First-principles data

According to DFT (r2SCAN), a (100)-oriented surface of β-Ga2O3 (C2/m) (film thickness 11.9 Å) has an ionization energy of 7.32 eV. According to PBE0@PBE, a (110)-oriented surface of MgO (Fm-3m) (film thickness 6.0 Å) has an ionization energy of 6.45 eV. In experiments on MgO (Fm-3m), the ionisation energy is 9.1 eV (UPS). At the DFT (PBE) level, a (110)-oriented surface of ordered Sn0.5Ge0.5Se0.5Te0.5 (P4mm) (film thickness 8.9 Å) shows an ionization energy of 4.43 eV. According to DFT (PBE), a (010)-oriented surface of high-temperature LaBO3 (film thickness 5.1 Å) has an ionization energy of 6.53 eV. According to HSE06@PBE, a (11-20)-oriented surface of wurtzite AlSb (P63mc) (film thickness 6.5 Å) has an ionization energy of 5.33 eV. When AlSb (F-43m) is measured, the ionisation energy is 5.2 eV. At the PBEsol+D3 level, the Va_{Cd}^× defect in a sheet of BiCdO2Cl (supercell of 20 atoms) shows an ionization energy of 6.73 eV. According to DFT (r2SCAN), an isolated sheet of PtMnSeS3 (remark: doubtful) has an ionization energy of 6.40 eV. At the PBEsol+D3(BJ) level, a (110)-oriented surface of ordered Sr0.5Ca0.5Te (P4/mmm) (film thickness 19.4 Å) shows an ionization energy of 4.36 eV. At the PBE+U level, a (010)-oriented surface of TiO2 (Pnma) (film thickness 7.5 Å) shows an ionization energy of 7.49 eV. As measured, TiO2 (anatase, I41/amd) has an ionisation energy of 7.3 eV (valence band maximum relative to vacuum). According to DFT (PBE), a (11-20)-oriented surface of ordered CdSe0.5Te0.5 (P3m1) (film thickness 9.1 Å) has an ionization energy of 5.58 eV. At the rSCAN level, a (100)-oriented surface of ordered Si0.5Ge0.5 (Iba2) (6.8 Å thick hydrogen-passivated film) shows an ionization energy of 4.43 eV. According to PBE+D3, a (110)-oriented surface of zinc-blende GaP (film thickness 15.4 Å) has an ionization energy of 5.34 eV. In the lab, the (110) surface of GaP (F-43m) shows an ionisation energy of 5.95 eV ((110) face). According to WC, a (100)-oriented surface of HfO2 (Pca21) (film thickness 10.4 Å) has an ionization energy of 7.06 eV. At the HSE06@PBE level, the (010) surface of ZrO2 (Pca21) (15.2 Å film) shows an ionization energy of 8.22 eV. At the HSE06@PBE level, an isolated sheet of ordered Sb2Se1.5Te1.5 (Cm) (2-layer-thick film) (remark: doubtful) shows an ionization energy of 5.18 eV. At the DFT (PBEsol) level, the (100) surface of SnSiO4 (P-421m) (4.5 Å film) shows an ionization energy of 7.98 eV. At the optB88-vdW level, an isolated sheet of brucite-type CdH2O2 (2-layer-thick film) shows an ionization energy of 4.59 eV. At the revPBE level, a (100)-oriented surface of ordered Zr0.5Hf0.5O2 (I-4m2) (film thickness 6.0 Å) shows an ionization energy of 6.22 eV. At the PBE0@PBE level, a (010)-oriented surface of CsI3 (Pnma) (film thickness 6.8 Å) shows an ionization energy of 6.80 eV. At the DFT (PBE) level, a neutral Te vacancy (next to 3 Sb) in a sheet of BiSbSeTe2 (35-atom cell) shows an ionization energy of 4.68 eV. According to rev-vdW-DF2, a (0001)-oriented surface of alpha-quartz GeO2 (P3221) (film thickness 5.8 Å) has an ionization energy of 8.33 eV. According to DFT (LDA), an isolated sheet of rhombohedral WS2 (1 monolayer) has an ionization energy of 6.05 eV. In experiments on WS2 (R3m), the ionisation energy is 5.74 eV (film, 1 layer). According to RPBE, the (100) surface of MgTe3 (P-421m) (15.5 Å film) (remark: doubtful: the cells may differ in a second way, such as a distortion that only some of them made, so their differences needn't come from the stated change) has an ionization energy of 4.57 eV. According to PBE+D3(BJ), an isolated sheet of SnPbBr6 (R3) (2-layer-thick film) (remark: doubtful) has an ionization energy of 6.96 eV.